DFT results

According to revPBE, CdHgSTe [#156] (biaxially strained by +1.6% in the (0001) plane) has a strain energy per atom of 3.090 meV per atom and a mean in-plane stress (negative in compression) of 0.943 GPa.
According to GGA-PBEsol, C49 titanium disilicide (-0.75% uniaxial deformation along [010]) has a maximum distance from Si to its first-shell neighbors of 3.082 Å and an average transverse strain of 0.122 %.
At the r2SCAN meta-GGA level, KBaI<sub>3</sub> [#148] shows a volume per atom of 52.9 Å3/atom.
At the rev-vdW-DF2 level, GaTe [R3m] shows a volume per atom of 30.7 Å3/atom. In experiments on GaTe (C2/m), the volume is 29.94 Å³/atom (diffraction).
At the GGA-PBE level, Sr<sub>2</sub>TiSnO<sub>6</sub> [#225] (biaxially strained by +2% in the (001) plane) shows a harmonic average of the effective mass of holes over crystal directions of 1.177 m_e, a strain energy per atom of 9.575 meV per atom and a mean in-plane stress (negative in compression) of 5.862 GPa.
At the PET-OMAD-S+D3(BJ) (machine-learned potential) level, InGa<sub>3</sub>TeSe<sub>3</sub> [#156] (biaxially strained by -1.6% in the (0001) plane) shows a volume per atom of 24.7 Å3/atom.
According to DFT-LDA, rocksalt sodium chloride [#225] has a heat of formation of -2.07 eV per atom. When it is measured, the formation enthalpy is -411 kJ/mol (298 K, bomb calorimetry).
According to GGA-PBEsol, GeSiO4 [C2221] (+1.2% shear strain between [010] and [100]) has a calculated band-gap energy of 3.98 eV.